{"formula": "cubic AlCu₂V", "sg": "#225", "xc": "PET-OMat-S (machine-learned potential)", "formation energy [eV per atom]": -0.1}
{"formula": "monoclinic SnAu₄SiS₆", "sg": "#8", "xc": "SevenNet-0+D3(BJ) (machine-learned potential)", "remark": "without LO-TO splitting", "highest zone-center phonon frequency [cm⁻¹]": 462}
{"formula": "tetragonal ZnGa₂In", "sg": "#123", "xc": "WC", "remark": "doubtful", "mean Fermi velocity [10⁵ m/s]": 12.28}
{"formula": "MgSn5", "sg": "P-62m", "xc": "DFT-PBEsol", "remark": "without LO-TO splitting", "highest zone-center phonon frequency [cm⁻¹]": 158}
{"formula": "orthorhombic ordered ZnS₀.₄Se₀.₆", "sg": "#44", "expt.": "ZnS0.4Se0.6 (alloy, F-43m): band gap = 2.83 eV (film, optical transmittance)", "xc": "TPSSh", "calculated band gap [eV]": 2.4}
{"formula": "trigonal ZnCaFr₂I₆", "sg": "#164", "xc": "r²SCAN+SOC", "volume [Å³ per atom]": 44}
{"formula": "trigonal Mn₂BeO₈", "sg": "#164", "xc": "HSE06+D3", "calculated smallest direct gap [eV]": 2.628}
{"formula": "tetragonal InZn₂MgCa", "sg": "#119", "case": "with the lattice vectors of CaMgZn₂Al", "xc": "HSE03", "density of states within about 0.2 eV of the Fermi level [states/eV per atom]": 0.407}
{"formula": "rhombohedral ZnPdCaGe", "sg": "#160", "xc": "DFT-PBEsol", "elastic constant C13 [GPa]": 33.29, "elastic constant C33 [GPa]": 76.19, "elastic constant C44 [GPa]": 21.26, "Drude plasma energy (mean over directions) [eV]": 4.795, "Drude plasma energy (in the basal plane) [eV]": 5.171, "Drude plasma energy (along c) [eV]": 3.937}
{"formula": "trigonal Zn₇HgS₄Se₄", "sg": "#156", "xc": "PET-OMat-S (machine-learned potential)", "shear modulus (Hill average) [GPa]": 27.82, "Young's modulus (Hill average) [GPa]": 72.10, "elastic constant C11 [GPa]": 95.65, "elastic constant C12 [GPa]": 42.90, "elastic constant C13 [GPa]": 34.21, "elastic constant C33 [GPa]": 116.2}
{"formula": "trigonal SnMo₂S₆", "sg": "#164", "case": "with the lattice vectors of Hf₂SnS₆", "xc": "rVV10", "lowest optical phonon at the zone centre (negative if imaginary) [cm⁻¹]": 16.57}
{"formula": "monoclinic Al₃InP₂Sb₂", "sg": "#8", "case": "(001) plane strained biaxially by +1%", "xc": "DFT-r2SCAN", "remark": "without LO-TO splitting", "highest zone-center phonon frequency [cm⁻¹]": 416}
{"formula": "rhombohedral AlYLu₂O₆", "sg": "#148", "xc": "DFT-r2SCAN", "remark": "without LO-TO splitting", "highest zone-center phonon frequency [cm⁻¹]": 668}
{"formula": "monoclinic La₄S₂TeSeH₄", "sg": "#12", "case": "(010) plane strained biaxially by +0.75%", "xc": "DFT-r2SCAN", "longest distance from S to its first shell of neighbours [Å]": 3.103, "strain normal to the (010) plane [%]": -0.414}
{"formula": "monoclinic SrBaH₃Cl", "sg": "#12", "xc": "DFT-PBEsol", "transverse speed of sound in a polycrystal [km/s]": 2.320, "elastic Debye temperature [K]": 293.4}
{"formula": "orthorhombic Ga₂SrO₄", "sg": "#62", "xc": "r²SCAN+D3(BJ)-ATM", "formation energy [eV per atom]": -2.4}